DFT results

1. ordered Ga0.5Al0.5As0.5Sb0.5 in R3m, no. 160, ε_biax = -1% in the (10-10) plane: HSE06@PBE calculated VBM–CBM gap 1.0 eV
2. BiYO2Te in I4mm: HSE06 calculated VBM–CBM gap 1.6 eV
3. SrHfSb6 in Cm, at 6 GPa: RPBE calculated VBM–CBM gap 0.0 eV
4. AsSb3 in R-3m, no. 166, ε_biax = +1.5% in the (0001) plane: r2SCAN+rVV10 calculated VBM–CBM gap 0.0 eV
5. SnGe3 in P3m1, +1% biaxial strain in the (11-20) plane: r²SCAN calculated VBM–CBM gap 0.0 eV
6. In2Ge2O7 in Fd-3m, +1% biaxial strain in the (110) plane, other dimensions held: PBEsol0 calculated VBM–CBM gap 3.5 eV; vs measured: unstrained In2Ge2O7 (C2/m): band gap = 4.43 eV
7. ordered ScIn0.5Ga0.5O3 in P-3m1, no. 164, ε_biax = -2% in the (0001) plane: r2SCAN0 calculated VBM–CBM gap 5.2 eV
8. Pt-Ag compound Pt7Ag in Fm-3m, no. 225: r2SCAN+SOC calculated VBM–CBM gap 0.0 eV
9. A7 Sb: optB86b-vdW calculated VBM–CBM gap 0.0 eV; vs measured: Sb (amorphous): band gap = 0.1 eV
10. tungsten selenide WSe3 in P6/mmm, no. 191: PW91 calculated VBM–CBM gap 0.0 eV
11. LaBiAl2O6 in R32, +3% biaxial strain in the (0001) plane: optB88-vdW calculated VBM–CBM gap 2.6 eV
12. GeLuNbO8Si in I-4m2, no. 119: HSE06+D3(BJ) calculated VBM–CBM gap 4.7 eV
13. Li3N in P6/mmm, -1% biaxial strain in the (0001) plane: HSE06@PBE calculated VBM–CBM gap 2.1 eV; vs measured: unstrained Li3N (P6/mmm): band gap = 2.2 eV (300 K)
14. ordered CuIn0.5Ga0.5Se2 in Ama2, no. 40: PBE calculated VBM–CBM gap 0.0 eV
15. Nb6PbGe in P-6m2, on the lattice of V6PbGe: TPSS calculated VBM–CBM gap 0.0 eV
16. ordered Zr0.75Ti0.25SeTe, 2D sheet: HSE06 calculated VBM–CBM gap 0.0 eV
17. Ge2SbBiO5 in P3m1: rev-vdW-DF2 calculated VBM–CBM gap 0.0 eV
18. BrNbP in P-6m2, no. 187: rev-vdW-DF2 calculated VBM–CBM gap 0.0 eV
19. rutile GeO2 in P42/mnm, at 9 GPa: LDA calculated VBM–CBM gap 2.0 eV; vs measured: GeO2 (rutile, P42/mnm) at ambient pressure: band gap = 4.6 eV (single crystal, spectroscopic ellipsometry)
20. beta-N4Si3, pressure: 4 GPa: HSE06@PBE calculated VBM–CBM gap 5.8 eV; vs measured: N4Si3 (amorphous) at ambient pressure: band gap = 5.0 eV (stoichiometric)
21. TiGeO4 in F-43m: BLYP calculated VBM–CBM gap 4.0 eV
22. W2MoS4Se2 in P3m1, -1% uniaxial strain along [0001]: HSE06@PBE calculated VBM–CBM gap 1.1 eV
23. Ge2SbV in P3m1, no. 156, pressure: 2 GPa: r2SCAN+rVV10 calculated VBM–CBM gap 0.0 eV
24. ordered Ge0.5Sn0.25Si0.25O2 in P1, no. 1, ε_biax = -2.25% in the (001) plane: HSE06@PBE calculated VBM–CBM gap 5.1 eV